DFT results

Calculations on PbTl₄Te₃ [No. 140] (r2SCAN+rVV10 optimized structure) with HISS yield a computed band-gap energy of 0.44 eV. As measured, PbTl4Te3 (I4/mcm) has a band gap of 0.19 eV (tetragonal, single crystal, ellipsometry / UV-vis diffuse reflectance).